Computed values

Calculations on Ir8Ni in I4/mmm, #139 (-1.5% uniaxial strain along [100]) with HSE06 hybrid DFT yield a N(E) within ~0.2 eV of E_F of 0.841 states/eV per atom, a strain energy of 5.711 meV per atom and a tension-positive uniaxial stress of -9.186 GPa.
Calculations on Sr2PdCd in P4/mmm, #123 with vdW-DF2 (remark: without LO-TO splitting) yield a highest phonon wavenumber at q = 0 (without LO–TO splitting) of 130 cm^-1.
Calculations on U2Pt2In in P4/mbm, #127 with HSE06 hybrid DFT (remark: not the ground state; doubtful: it includes the strain energy of another functional's geometry) yield a ΔE_f of -1.06 eV atom⁻¹.
Calculations on Sr2Ag2SeTeF2 in Cm, #8 with rev-vdW-DF2 (remark: doubtful: it includes the strain energy of another functional's geometry) yield a ΔE_f of -2.04 eV atom⁻¹.
Calculations on Co5Cu4Ge2Sb in P3m1 with PET-OMat-S (machine-learned potential) yield a G_VRH of 24.92 GPa, a Young's modulus E in the Hill approximation of 70.65 GPa, an elastic stiffness constant C11 of 225.9 GPa, an elastic stiffness constant C12 of 124.2 GPa, an elastic stiffness constant C13 of 93.64 GPa and an elastic stiffness constant C33 of 211.8 GPa.
With BEEF-vdW, we obtain for SrYMg4Pt2 in Amm2, #38 (-2% uniaxial strain along [100]) a N(E) within ~0.2 eV of E_F of 0.612 states/eV per atom.
Calculations on KRuO3 in R-3, #148 with DFT (PBEsol) yield a ΔE_f of -1.30 eV atom⁻¹.
With AM05, we obtain for Ru2IrO6 in P-3m1, #164 a N(E) within ~0.2 eV of E_F of 0.360 states/eV per atom.
With DFT (PBEsol), we obtain for MnCo4Fe4 in I4/mmm, #139 (remark: doubtful) a lowest q = 0 optical phonon frequency ν_opt (minus sign if imaginary) of 177.1 cm^-1.
With BLYP, we obtain for AlIn2N2P in P3m1, #156 a N(E) within ~0.2 eV of E_F of 0.099 states/eV per atom.
Calculations on Mn4Co5 in I4/mmm, #139 with PET-OMat-S (machine-learned potential) yield an atomic volume of 11.8 Å³ per atom.
Calculations on manganese monotelluride (MnTe) in P42/mnm, #136 with r2SCAN meta-GGA (remark: not the ground state) yield a ρ of 4.464 g/cm3, an average nearest-neighbor distance ⟨d_NN⟩ of 2.747 Å, a length of lattice vector a of 7.694 Å, a lattice parameter c of 4.589 Å and an average distance from the Mn site to its 4 nearest neighbors of 2.765 Å. Experiment gives MnTe (hexagonal, P63/mmc) a density of 6 g/cm³ (298 K).
Calculations on Ba2RhZnSe6 in Fm-3m, #225 with r2SCAN meta-GGA yield a degree of spin polarisation around E_F of -47.46 % and a highest spin magnetic moment among all atomic sites of 0.475 μB.
Calculations on Co3Pt4Cu in P4/mmm, #123 with DFT (PBEsol) yield a transverse acoustic velocity v_T in polycrystalline form of 2.620 km/s and an elastic-constant Debye temperature T_D of 370.2 K.
With HSE06 hybrid DFT, we obtain for SiSeS in P4/mbm, #127 a calculated energy band gap of 0.00 eV.
Calculations on TiFeAs in P-62m, #189 with r2SCAN meta-GGA yield a N(E) within ~0.2 eV of E_F of 0.742 states/eV per atom.
Calculations on MgGaAlSe2TeS in P1, #1 (P1 order with 50% unlike pairs) with r2SCAN meta-GGA yield an atomic volume of 26.3 Å³ per atom.
Calculations on K2MnF4 in Fmmm (on the lattice of Rb2MnF4) with DFT-LDA yield an electron effective mass m* of 0.54 m0.
Calculations on orthorhombic tridymite (SiO2) in C2221 (+2% uniaxial strain along [100], other dimensions held) with MS-B86bl yield a strain energy of 1.178 meV per atom and a tension-positive uniaxial stress of 1.497 GPa.
Calculations on carbon bisulfide (CS2) in P42/mnm, #136 (at 1.5 GPa) with r2SCAN+D3(BJ) (remark: doubtful) yield a harmonic mean of the directional hole effective masses of 0.829 m0.
With HSE06 hybrid DFT, we obtain for Mo15Sn2Se19 in R-3c, #167 (-3% biaxial strain in the (0001) plane) a strain energy of 8.225 meV per atom and an avg. in-plane stress (+ = tension) of -2.004 GPa.
With r2SCAN meta-GGA, we obtain for Ta3Ru3Ga2 in R3m, #160 an atomic volume of 15.2 Å³ per atom.
Calculations on manganese monogermanide (MnGe) in P213, #198 (-3% uniaxial strain along [001]) with HSE12s yield a calculated energy band gap of 0.00 eV. In experiments on unstrained MnGe (P213), the band gap is 0 eV (a metal, no gap).
With HSE06 hybrid DFT, we obtain for Cs2SnPbSe6 in P1, #1 (+1% biaxial strain in the (001) plane) (remark: doubtful: it relaxed to a cell whose proportions differ from the given one's by over 8%) an electron effective mass m* of 0.76 m0.